Computed values

Compound & Space group & Case & Method & Remark & Result & experimental value \\
\hline
FeSn2 & Fddd & no spin & DFT-PBEsol & - & average volume per atom 17.9 Å3/atom & FeSn2 (I4/mcm): volume 18.92 Å³/atom (295 K, diffraction) \\
BrF3K2Pd & Amm2 & - & DFT-HSE06 & - & computed band gap 2.63 eV & - \\
C26H8F4N4S2 & P2_1/c & - & rVV10 & doubtful: the gap is so narrow that the bands may be inverted & electron effective mass m* 1.77 m_e & - \\
InN8ScY6 & P2/m & (100)-plane biaxial strain: -1.5%, cell clamped out of plane & DFT-HSE06 & - & computed smallest direct gap 1.424 eV & - \\